* VO2(R): DFT-LDA N(E) within ~0.2 eV of EF 0.669 states/eV per atom, spin polarization P close to the Fermi level 44.41 %, largest local magnetic moment (spin contribution) 0.845 μB
* simple cubic Si: DFT (PBE) volume 16 Å3/atom [lab value: Si (Fd-3m): volume 20.02 Å³/atom (diffraction)]
* Cr1 Cu1 K3 O4 (space group Cmcm, orthorhombic): PBE+U formation energy per atom -1.6 eV/atom
* Ga2 In1 N6 Sc3 (space group C2/c, monoclinic): WC (remark: doubtful: it includes the strain energy of another functional's geometry) energy relative to the C2 ordering -6.931 meV per atom
* Al2SeS, sheet: DFT-LDA average in-plane Young's modulus of the sheet 78.26 N/m
* wurtzite CdSe: DFT (PBEsol) (remark: without LO-TO splitting) highest phonon wavenumber at q = 0 (without LO–TO splitting) 185 cm-1
* Hf2 O6 Ti1 (space group P-3m1, trigonal): DFT (PBEsol) calculated min. direct gap 1.992 eV
* LiInOTe (space group Pmm2), -2.25% biaxial strain in the (001) plane, other dimensions held: DFT (r2SCAN) (remark: doubtful: it relaxed to a cell whose proportions differ from the given one's by over 8%) lowest zone-center optical phonon frequency (negative if imaginary) 58.99 cm-1